Calculated properties

- GaAlN₂ (space group P3m1, #156), P3m1 site ordering, fraction of unlike pairs = 50%: r2SCAN meta-GGA volume 11 Å³ per atom
- CuSrSe₂ (space group Cmcm, #63), -2.4% isotropic strain within the (001) plane: r2SCAN meta-GGA volume 25 Å³ per atom
- AlAs (space group Pa-3): GFN1-xTB (tight binding) volume 19 Å³ per atom; vs measured: AlAs (F-43m): volume = 22.67 Å³/atom (diffraction)
- RhTa (space group Pmma, #51): r2SCAN meta-GGA volume 16 Å³ per atom
- Fe₇MnTa₄Hf₄ (space group P4̄3m, #215): r2SCAN meta-GGA volume 15 Å³ per atom
- Sn₂IrLiO₆ (space group R3, #146): HSE06 hybrid DFT volume 11 Å³ per atom
- HfTiTe4 (space group C2/m): BEEF-vdW volume 30 Å³ per atom
- GaSc₃Y₄O₁₂ (space group P1̄, #2): r2SCAN meta-GGA volume 12 Å³ per atom
- TlK₂PO₄ (space group Imm2, #44), +1.5% isotropic strain within the (001) plane: r2SCAN meta-GGA volume 18 Å³ per atom
- orthorhombic barium disilicide: r2SCAN meta-GGA volume 29 Å³ per atom; vs measured: volume = 29.03 Å³/atom (diffraction)
- Mo₅TiTa₂ (space group I4/mmm, #139): MS-PBEl volume 16 Å³ per atom
- Sn13C (space group I-4m2), at 1 GPa: r2SCAN meta-GGA volume 32 Å³ per atom
- Zn₄MgSTe₄ (space group I4̄m2, #119): SevenNet-l3i5 (machine-learned potential) volume 28 Å³ per atom
- InZnGeN₃ (space group Cc, #9): PET-OMAD-S (machine-learned potential) volume 13 Å³ per atom
- HfBaSb₂O₈ (space group C2/m, #12): HSE06 hybrid DFT volume 18 Å³ per atom
- Mo₂W₃ (space group Fmmm, #69), uniaxial [001] strain of +1.5%: DFT-LDA volume 15 Å³ per atom
- BiBa₂AsO₆ (space group Fm3̄m, #225): HSE06 hybrid DFT volume 14 Å³ per atom
- Na2ScSbTe4 (space group P2/m): rMS-RPBEl volume 31 Å³ per atom
- Y2ScRu9 (space group R-3m): SevenNet-0 (machine-learned potential) volume 17 Å³ per atom
- Sr3Y2MoO9 (space group P-3m1): PET-OMat-S (machine-learned potential) volume 15 Å³ per atom
- CdLi₂SiTe₄ (space group I4̄2m, #121): PBEsol+D3 volume 29 Å³ per atom
- HfGeN₂O (space group Cc, #9), -1.5% isotropic strain within the (001) plane: r2SCAN meta-GGA volume 17 Å³ per atom
- NbAlCa₂O₆ (space group C2/m, #12): r2SCAN meta-GGA volume 11 Å³ per atom
- GaAlIn₂Se₄ (space group P1, #1), +1.6% isotropic strain within the (010) plane: DFT (PBEsol) volume 26 Å³ per atom